SiC (polytype 4H, dopant Al, dopant concentration 10^20.5/cm³, growth temp. 2200 °C, anion share 1) was studied in HSE06 defect energies in mass action, where its log10 of the holes per cm³ equals 19.75, its log10 of the compensating charge per cm³ equals 18.23 and its supersaturation equals 0.206 eV. The (111) surface of Co11Ni12B6 (space group Fm-3m) was studied in RPBE, where its adsorption energy of N by RPBE equals -0.10 eV, its adsorption energy of O by RPBE equals -0.46 eV and its adsorption energy of N less that of O by RPBE equals 0.37 eV. NaClO$_3$ (space group P2$_1$3) was studied in HSE06, where its calculated band gap equals 7.5 eV. Ti$_3$Mo$_2$Si$_3$ (space group P6$_3$/mcm) was studied in r2SCAN, where its formation energy equals -0.7 eV/atom. Within r2SCAN+D4, Mo3N2S6 (space group Amm2) is found to have a net magnetic moment of 0.0 μB/atom. Cd3Zn2S5 (space group C2) was studied in r2SCAN+rVV10, where its formation energy equals -0.9 eV/atom. rosiaite-type PbSb$_2$O$_6$ was studied in HSE06, where its calculated band gap equals 3.3 eV. In experiments on it, the band gap is 3.54 eV (powder, UV-vis diffuse reflectance). The H interstitial (H$_\text{i}$) in NaLaSiSe$_4$ (space group Ama2) was studied in the study of a defect (r2SCAN, against HSE06's band edges), where its defect's formation energy in mid-gap, under the growth that favours it equals 1.79 eV. Within r2SCAN, CaThSc$_2$Si$_2$ (space group P4/nmm) is found to have a formation energy of -0.6 eV/atom. Rb$_5$GdO$_4$ (space group Pmmn) was studied in r2SCAN (remark: the magnetic order is undecided), where its net magnetic moment equals 0.7 μB/atom. the GaN supercell with 1 extra F, 1 extra N, 1 extra Si and 1 missing Ga (configuration 418448) was studied in our DFT code (PBEsol), where its energy from the start equals -0.59 eV. Ti$_4$Ga$_2$C$_3$ (space group R$\bar{3}$m) was studied in r2SCAN, where its formation energy equals -0.8 eV/atom. Within VASP (HSE06), the silicon (111) surface strained by +0.7% with hydrogen on two-thirds of its sites and iodine on the rest is found to have an ionisation potential of 5.37 eV and an electron affinity of 4.25 eV. Within r2SCAN, a SnP(1 0 1) slab (space group I4mm) is found to have a surface energy of 0.3 J/m2. The (001) surface of SrRh2Ge2 (space group I4/mmm) (another cut) was studied in r2SCAN, where its surface energy equals 1.0 J/m2. ZrSn2O6 (space group Pbcn) was studied in HSE06, where its calculated least direct gap equals 4.33 eV.